{"formula": "AsCdCs", "sg": "P4/nmm", "xc": "HSE06", "computed bandgap energy [eV]": 0.9}
{"formula": "F4H2InK", "sg": "I422", "xc": "LDA", "computed bandgap energy [eV]": 3.0}
{"formula": "Ca2HgF6", "sg": "Immm", "xc": "HSE06", "computed bandgap energy [eV]": 5.1}
{"formula": "LaAu5", "sg": "F-43m", "xc": "LDA", "computed bandgap energy [eV]": 0.0}
{"formula": "Al7P2AsSb4", "sg": "R3m", "case": "on the lattice of Ga7P2AsSb4", "xc": "r²SCAN0", "computed bandgap energy [eV]": 2.0}
{"formula": "PbSe3TeZn3", "sg": "P3m1", "xc": "HISS", "computed bandgap energy [eV]": 1.4}
{"formula": "AlBeGaSeTe3", "sg": "P1", "xc": "HSE06", "computed bandgap energy [eV]": 1.8}
{"formula": "AgBiBr6Cs2", "sg": "Fm-3m", "xc": "LDA", "computed bandgap energy [eV]": 1.2, "measured": "band gap 2.3 eV (cubic double perovskite, powder, UV-Vis absorption)"}
{"formula": "InO4W", "sg": "P2_1/c", "case": "-3.6% uniaxial strain along [100]", "xc": "HSE06", "computed bandgap energy [eV]": 0.0}
{"formula": "Hf2N2Se", "sg": "P-3m1", "xc": "LC-ωPBE", "computed bandgap energy [eV]": 6.1}
{"formula": "B8Lu3Sc", "sg": "P6/mmm", "case": "-1% biaxial strain in the (11-20) plane", "xc": "vdW-DF-cx", "computed bandgap energy [eV]": 0.0}
{"formula": "Mg2SSe", "sg": "R-3m", "xc": "MN15", "computed bandgap energy [eV]": 4.8}
{"formula": "Ti2ZnGa3", "sg": "R-3m", "case": "on the lattice of Zr2ZnGa3", "xc": "PBEsol", "computed bandgap energy [eV]": 0.0}
{"formula": "HfMgN2", "sg": "I4_1/amd", "case": "+3.6% uniaxial strain along [100]", "xc": "revTPSS", "computed bandgap energy [eV]": 0.7}
{"formula": "Ge3Si", "sg": "R-3m", "xc": "HSE06", "computed bandgap energy [eV]": 0.9}
{"formula": "BiO3Sc", "sg": "Cc", "case": "+3% biaxial strain in the (001) plane, other dimensions held", "xc": "HSE06", "computed bandgap energy [eV]": 4.2}